Computed values

Task: estimate the RPBE result for AuLaSb2 (P4/nmm).
Answer: G (polycrystalline average) 26.9 GPa, isotropic Young's modulus 70.1 GPa, Poisson's ratio of a randomly oriented polycrystal 0.305, C11 102 GPa, C12 42.0 GPa and C13 45.7 GPa

Q: What does BEEF-vdW give for α-germanium telluride?
A: The G (polycrystalline average) is 17.1 GPa, the isotropic Young's modulus is 41.9 GPa, the Poisson's ratio of a randomly oriented polycrystal is 0.224, the C11 is 71.8 GPa, the C12 is 17.6 GPa and the C13 is 15.6 GPa.
When it is measured, the shear modulus is 23.4 GPa (ultrasonic pulse-echo time of flight), the Young's modulus is 50.9 GPa (resonant ultrasound spectroscopy at room temperature) and the Poisson's ratio is 0.25 (rhombohedral, ceramic, 300 K, derived from ultrasonic sound velocities).

Q: What does SCAN give for B1 lithium fluoride?
A: The G (polycrystalline average) is 58.9 GPa, the isotropic Young's modulus is 142 GPa, the Poisson's ratio of a randomly oriented polycrystal is 0.203, the C11 is 143 GPa, the C12 is 47.8 GPa and the C13 is 47.8 GPa.
Experimentally, LiF (Fm-3m) has a shear modulus of 46 GPa (polycrystal, 298 K), a Young's modulus of 110 GPa, a Poisson's ratio of 0.225, a C11 of 111.2 GPa (300 K) and a C12 of 47.67 GPa (NaCl type, single crystal, 298 K).

Task: estimate the DFT (PBE) result for MgCu2 (Fd-3m).
Answer: G (polycrystalline average) 38.2 GPa, isotropic Young's modulus 101 GPa, Poisson's ratio of a randomly oriented polycrystal 0.319, C11 132 GPa, C12 73.5 GPa and C13 73.5 GPa
When it is measured, the shear modulus is 36 GPa (Voigt average from measured stiffnesses), the C11 is 123 GPa and the C12 is 71.7 GPa.

Task: estimate the MS2 result for bcc rubidium.
Answer: G (polycrystalline average) 0.961 GPa, isotropic Young's modulus 2.59 GPa, Poisson's ratio of a randomly oriented polycrystal 0.348, C11 3.2 GPa, C12 2.7 GPa and C13 2.7 GPa
Experimentally, it has a shear modulus of 0.91 GPa (bcc, 298 K, annealed), a Young's modulus of 2.35 GPa (bcc, 300 K, annealed), a Poisson's ratio of 0.352 (Voigt-Reuss-Hill average of measured elastic constants), a C11 of 2.96 GPa (bcc) and a C12 of 2.5 GPa (bcc, 298 K).

Task: estimate the BEEF-vdW result for LiYF4 (I41/a).
Answer: G (polycrystalline average) 34.1 GPa, isotropic Young's modulus 89.1 GPa, Poisson's ratio of a randomly oriented polycrystal 0.306, C11 118 GPa, C12 48.0 GPa and C13 53.7 GPa
When it is measured, the shear modulus is 32 GPa, the Young's modulus is 92 GPa (Voigt average of ultrasonic elastic constants), the Poisson's ratio is 0.31 (Voigt average of ultrasonic elastic constants), the C11 is 121 GPa (ultrasonic), the C12 is 60.9 GPa (ultrasonic) and the C13 is 52.6 GPa (tetragonal, single crystal, 298 K).